Computed values

CuAu-ordered GaAlN2 [P-4m2], +1.12% shear strain between [100] and [001]
functional: GGA-PBEsol
energy relative to the unstrained structure: 0.692 meV atom⁻¹
shear stress: 1.814 GPa

cubic lead mercury telluride (PbHg3Te4) [P-43m]
functional: r²SCAN50
V/N: 37 Å^3/atom

Ca2Zn3STe4 [R3m]
functional: r²SCAN
V/N: 32 Å^3/atom

PtGe2 [Pnnm], +3.6% uniaxial strain along [001]
functional: r²SCAN
lattice parameter a: 5.696 Å
b: 6.189 Å
unit-cell edge length c: 3.063 Å
density: 10.47 g/cm3
mean nearest-neighbor separation: 2.509 Å
minimum first-shell coordination distance d_min of Ge: 2.506 Å
experiment: PtGe2 (Pnnm): a = 5.779, b = 6.197, c = 2.914 Å (diffraction, on the paper's own axes)